| Crystal | Symmetry | Case | Functional | Remark | Result | measured |
|---|---|---|---|---|---|---|
| spinel In2CdO4 | - | using the ZnIn2O4 cell parameters | PET-MAD-S 1.6 (machine-learned potential) | - | compression modulus 219 GPa | - |
| RhCoRu | #107 | - | PET-OMat-S (machine-learned potential) | - | volume 12.9 A^3/atom | - |
| Mo2N | I41/amd | -1.5% biaxial strain in the (001) plane, other dimensions held | PBEsol | - | avg. NN distance rNN 2.073 Å; shortest center-to-vertex distance in the N coordination polyhedron 2.073 Å; maximum first-shell N–neighbour separation r_max 2.078 Å | - |
| ZnCaO2 | #160 | - | HSE06@PBE | - | calculated energy gap 3.18 eV | - |
| W2Mo2S3Se5 | Pm | -2.4% biaxial strain in the (001) plane | GFN1-xTB (tight binding) | doubtful | hole conductivity effective mass (directional harmonic mean) 1.151 mₑ | - |
| cubic perovskite TiCaO3 | - | - | PBE+U | - | volume 11.7 A^3/atom | TiCaO3 (Pnma): volume = 11.18 Å³/atom (diffraction) |
| Mo2W2ZrHf | #44 | biaxially strained by +2.25% in the (001) plane | PET-MAD-S 1.6 (machine-learned potential) | - | volume 18.6 A^3/atom | - |
| ScAlN2 | C2/m | - | PBEsol | - | volume 11.5 A^3/atom | - |